Computed values

GFN1-xTB (tight binding) predicts that ordered CoNiGe$_{0.5}$Si$_{1.5}$ in Pm, monoclinic has an average volume per atom of 13 Å^3/atom.
LDA+U predicts that Mg$_{2}$CrMoO$_{8}$ in Amm2, orthorhombic (uniaxial strain ε = -2.25% along [100]) has an average volume per atom of 12 Å^3/atom.
PET-OMat-S (machine-learned potential) predicts that dysprosium tantalate in P2/c, monoclinic ((010) plane strained biaxially by +2%) has an average volume per atom of 13 Å^3/atom. When unstrained DyTaO4 (P2/c) is measured, the volume is 12.36 Å³/atom (diffraction).
DFT (PBEsol) gives Nb$_{2}$Mo$_{2}$CN$_{3}$ in P2/m, monoclinic (uniaxial strain ε = +2% along [010]) an average volume per atom of 10 Å^3/atom.
PET-MAD-S 1.6 (machine-learned potential) predicts that Y3Sc4N7 in R-3m (R-3m order with 43% unlike pairs) has an average volume per atom of 13 Å^3/atom.
MACE-MPA-0 (machine-learned potential) gives VMoN$_{2}$ in P$\bar{6}$m2, hexagonal an average volume per atom of 9 Å^3/atom.
r2SCAN meta-GGA gives face-centered cubic cobalt (collinear AFM, moments changing sign from one (001) plane to the next) an average volume per atom of 11 Å^3/atom. Experiment gives Co (Fm-3m) a volume of 11.17 Å³/atom (diffraction).
DFT-LDA predicts that Ag$_{6}$AlPb in Pmm2, orthorhombic has an average volume per atom of 17 Å^3/atom.